Q: What does DFT-r2SCAN give for SnSi2CO8 (space group C2)?
A: The formation energy is -2.1 eV/atom.

Task: estimate the PET-OMat-S (machine-learned potential) result for SnSi6Ge7 (space group R3).
Answer: formation energy 0.0 eV/atom

Q: What does DFT (LDA) give for Mg2ZnPAs (space group P3m1)?
A: The formation energy is -0.5 eV/atom.

Q: What does DFT-PBE give for Co3NiAl2 (space group Amm2) (remark: doubtful: it includes the strain energy of another functional's geometry)?
A: The formation energy is -0.3 eV/atom.

Q: What does DFT-PBE give for MoCrB2 (space group I4_1md)?
A: The formation energy is -0.5 eV/atom.

Q: What does DFT-PBEsol give for VIrSi2 (space group Pmc21)?
A: The formation energy is -0.4 eV/atom.

Task: estimate the PET-OMat-S (machine-learned potential) result for HfZrAl3C4 (space group P-6m2).
Answer: formation energy -0.5 eV/atom

Q: What does DFT-PBE give for ordered Ta0.25Nb0.75O2 (space group Cmmm) (remark: doubtful: it includes the strain energy of another functional's geometry)?
A: The formation energy is -2.6 eV/atom.

Task: estimate the revTPSS result for tetragonal dichromium boride (remark: doubtful: it includes the strain energy of another functional's geometry).
Answer: formation energy -0.4 eV/atom

Q: What does revTPSS give for TiCo (space group R-3m) (remark: doubtful: it includes the strain energy of another functional's geometry)?
A: The formation energy is 0.0 eV/atom.
Experiment gives TiCo (Pm-3m) a formation enthalpy of -82.6 kJ/mol (298 K, direct synthesis calorimetry).

Q: What does DFT-PBEsol give for RuCo2Ni2Si10 (space group R-3m)?
A: The formation energy is -0.5 eV/atom.

Q: What does DFT (LDA) give for a sheet of ordered VSe1.5S0.5 (remark: doubtful)?
A: The formation energy is -0.8 eV/atom.

Q: What does DFT-PBE give for MgZn2O3 (space group P3m1)?
A: The formation energy is -1.8 eV/atom.

Q: What does SevenNet-0 (machine-learned potential) give for magnesium tantalate (space group P-42_1m)?
A: The formation energy is -2.9 eV/atom.

Q: What does DFT-PBE give for GaIn2BP4 (space group Pm)?
A: The formation energy is -0.1 eV/atom.

Task: estimate the rev-vdW-DF2 result for ordered CdS0.25Se0.25Te0.5 (space group Pm).
Answer: formation energy -0.4 eV/atom

Task: estimate the DFT-PBEsol result for Mg3Ge (space group P6_3/m).
Answer: formation energy -0.1 eV/atom

Task: estimate the DFT (LDA) result for KSe3Cl (space group R3m).
Answer: formation energy -0.4 eV/atom

Task: estimate the DFT-r2SCAN result for AuPS4 (space group I-4).
Answer: formation energy -0.1 eV/atom

Q: What does r²SCAN+rVV10 give for MoW (space group P4/mmm)?
A: The formation energy is 0.4 eV/atom.

Task: estimate the DFT-PBEsol result for Ta2WCN2 (space group Pm).
Answer: formation energy -0.8 eV/atom

Q: What does DFT-PBE give for ordered Sr0.875Ca0.125HfO3 (space group Pm-3m) (remark: doubtful)?
A: The formation energy is -3.4 eV/atom.

Task: estimate the DFT-PBEsol result for CoPtGeSi (space group P2_1).
Answer: formation energy -0.4 eV/atom

Q: What does rSCAN give for AgCrTe2 (space group P-3m1) (remark: doubtful: it includes the strain energy of another functional's geometry)?
A: The formation energy is -0.2 eV/atom.